According to MS2, In2AlGaP2As2 [Pm, no. 6] (3 + 3 superlattice) has an effective mass of electrons of 0.08 m₀. At the DFT-PBEsol level, CuAu-ordered GaInP2 [P-4m2] shows an effective mass of electrons of 0.06 m₀. When GaInP2 (alloy, F-43m) is measured, the electron mass is 0.092 m_e (film, optically detected cyclotron resonance).